{"compound": "Zr4TiIn3", "space_group": "I4/mmm", "system": "(100) surface, 8.7 Å film", "method": "r²SCAN", "DOS within ~0.2 eV of E_F [states/eV per atom]": 1.026}
{"compound": "O8 P2 Ru1 Sr1", "space_group": "C2/m, monoclinic", "system": "As dopant on a P site, sublattice concentration 1/6", "method": "SCAN0", "remark": "doubtful", "calculated largest gap near E_F [eV]": 3.293}
{"compound": "body-centered cubic Sr(111) surface", "system": "d_slab = 8.1 Å", "method": "PBEsol", "work function [eV]": 2.48, "experiment": "Sr (Fm-3m): work function 2.59 eV (experimental value quoted from Michaelson's 1977 compilation)"}
{"compound": "MnFeB2", "space_group": "Amm2", "system": "(010) surface, 5.8 Å film", "method": "r²SCAN", "surface energy γ [J m-2]": 3.27}
{"compound": "K2CuCoH6 (potassium copper cobalt hydride)", "system": "(11-20) slab, film thickness ~11 Å, plane indexed on the ordered lattice, Cl replacing the outermost H atoms", "method": "LDA", "calculated lowest direct bandgap [eV]": 0.380}
{"compound": "H2 Li1 N1", "system": "Ni dopant on a Li site in a sheet, 12.5% Ni-doped", "method": "r²SCAN", "net spin magnetization integrated over the cell [μB]": 1, "maximum site-projected spin moment [μB]": 0.897}
{"compound": "Au-Ag compound Au3Ag2", "space_group": "P4/m, tetragonal", "system": "(110) surface plane, d_slab = 9.0 Å", "method": "LDA", "calculated band gap [eV]": 0.00}
{"compound": "LaTlSSe", "space_group": "R3m", "method": "LDA", "calculated band gap [eV]": 1.79}
{"compound": "Ti-Cu compound Ti3Cu4", "space_group": "I4/mmm, tetragonal", "system": "Bi dopant on a Ti site (10-fold site), sublattice concentration 1/15", "method": "optPBE-vdW", "remark": "doubtful: it includes the strain energy of another functional's geometry", "substitution energy [eV]": 1.58}
{"compound": "ordered SnSe0.25Te0.75", "space_group": "Cmmm, orthorhombic", "system": "As dopant on a Se site, sublattice concentration 1/4", "method": "PBEsol", "calculated E_gap (HOMO-LUMO) [eV]": 0.000}
{"compound": "GaAlNAs", "space_group": "Cm", "system": "Pb substituting for Ga (next to 3 N), 1 in 9", "method": "PBEsol", "a-axis length [Å]": 13.56, "unit-cell parameter b [Å]": 3.547, "c [Å]": 8.609, "mean distance between the dopant and its 3 nearest neighbours [Å]": 2.514, "volumetric strain based on volume per atom [%]": 2.696}
{"compound": "Ta-Nb-Ru-Cu compound Ta2NbRu2Cu", "system": "(110) slab, thickness ≈ 8 Å, Ni substituted for the outermost Ru", "method": "HSE06", "calculated band gap [eV]": 0.00}
{"compound": "Ga1 In2 P2 Sb1(010) surface", "space_group": "Cm, monoclinic", "system": "d_slab = 8.4 Å", "method": "optB88-vdW", "electron affinity (EA) [eV]": 3.99}
{"compound": "ordered Hf0.75Ti0.25SSe", "space_group": "Pm, monoclinic", "system": "two-dimensional (2D) nanosheet, 1-layer slab", "method": "rVV10", "calculated band gap [eV]": 0.37}
{"compound": "CaInGe (calcium indium germanide)", "space_group": "P63/mmc, hexagonal", "system": "Ti dopant on a Ca site (next to 6 Ge), sublattice concentration 1/12", "method": "r²SCAN", "remark": "doubtful", "substitution energy [eV]": 2.81}
{"compound": "HfTi2N2 (hafnium titanium nitride)", "space_group": "Immm, orthorhombic", "method": "r²SCAN", "formation energy from the elements [eV atom⁻¹]": -1.68}
{"compound": "Hf2TiNbN4 (hafnium titanium niobium nitride)", "space_group": "I-4m2, tetragonal", "system": "(100) surface plane, d_slab = 4.4 Å", "method": "r²SCAN", "mean nearest-neighbour distance [Å]": 2.142, "slab thickness between the outermost nuclei [Å]": 2.660, "minimum atomic pair distance r_min [Å]": 2.106}
{"compound": "SrMgInAl2", "space_group": "Imm2", "system": "neutral Al-on-Mg antisite, 25-atom cell, from the pure elements", "method": "SevenNet-l3i5 (machine-learned potential)", "defect formation enthalpy ΔH_f [eV]": -0.05}
{"compound": "ordered Ga0.2Al0.8As0.4Sb0.6(100) surface", "space_group": "I-4m2, tetragonal", "system": "d_slab = 8.4 Å", "method": "HISS", "E_vac − E_VBM [eV]": 5.49}
{"compound": "Zr-Fe-Al compound Zr2FeAl3", "space_group": "R-3m, rhombohedral", "system": "Sc dopant on a Zr site, sublattice concentration 1/8", "method": "BEEF-vdW", "remark": "doubtful: it includes the strain energy of another functional's geometry", "substitution energy [eV]": 0.12}
{"compound": "CaInAlF6 (calcium indium aluminum fluoride)", "space_group": "P312, trigonal", "system": "La dopant on a Ca site, sublattice concentration 1/6", "method": "WC", "net spin magnetization integrated over the cell [μB]": 1, "maximum site-projected spin moment [μB]": 0.465}
{"compound": "HfFeGe", "space_group": "P4/nmm", "method": "MACE-MPA-0 (machine-learned potential)", "stiffness matrix element C44 [GPa]": 47.10, "Voigt-Reuss-Hill Poisson ratio ν_VRH": 0.310, "aggregate compressional wave velocity V_P [km s⁻¹]": 4.408, "aggregate shear-wave velocity V_S [km s⁻¹]": 2.311, "elastic Debye temperature θ_D [K]": 307.2}
{"compound": "Y3PSb2", "space_group": "C2/m", "method": "PBEsol", "volume per atom [Å3/atom]": 26.2}
{"compound": "ferroelectric LiNbO3", "space_group": "R3c", "system": "K substituting for Li, 1 in 8", "method": "r²SCAN", "a-axis length [Å]": 5.269, "c [Å]": 13.87, "mean distance between the dopant and its 6 nearest neighbours [Å]": 2.522, "volumetric strain based on volume per atom [%]": 5.094}
{"compound": "YbPb", "space_group": "P4/mmm", "system": "(110) surface, 7.5 Å film", "method": "MVS", "remark": "doubtful", "work function [eV]": 3.69}
{"compound": "Nb1 S4 Se2 Sn2", "space_group": "C2/m, monoclinic", "method": "r2SCAN+D3(BJ)", "average distance from S to its 3 nearest neighbors [Å]": 2.558, "average distance from Se to its 3 nearest neighbors [Å]": 2.661}
{"compound": "MgZn2S3", "space_group": "Cm", "system": "In substituting for Zn, 1 in 10", "method": "HSE06", "remark": "doubtful: it includes the strain energy of another functional's geometry", "substitution energy [eV]": 1.99}
{"compound": "Ti2V2GeSi", "space_group": "P4mm", "method": "optB86b-vdW", "DOS within ~0.4 eV of E_F [states/eV per atom]": 0.610}
{"compound": "YMn2PN", "space_group": "Cmcm", "method": "r2SCAN+rVV10", "DOS within ~0.2 eV of E_F [states/eV per atom]": 0.413, "spin polarization P close to the Fermi level [%]": 14.78, "maximum site-projected spin moment [μB]": 2.403}
{"compound": "Cu9Zn2Ge (copper zinc germanide)", "space_group": "P4/mmm, tetragonal", "system": "neutral B in an interstitial position, calculated in a cell of 48 atoms", "method": "HSE06", "DOS within ~0.4 eV of E_F [states/eV per atom]": 0.196}
{"compound": "ordered In0.2Ga0.8P0.2Sb0.8", "space_group": "R3m, rhombohedral", "system": "neutral P on the Sb site (site 3 of 4), calculated in a cell of 30 atoms", "method": "HSE06", "DOS within ~0.4 eV of E_F [states/eV per atom]": 0.033}
{"compound": "As1 Ge1 La4 S2", "space_group": "P2/m, monoclinic", "system": "neutral vacancy on the La sublattice (next to 1 As, 2 Ge and 3 S), calculated in a cell of 32 atoms", "method": "PBEsol", "DOS within ~0.4 eV of E_F [states/eV per atom]": 0.386}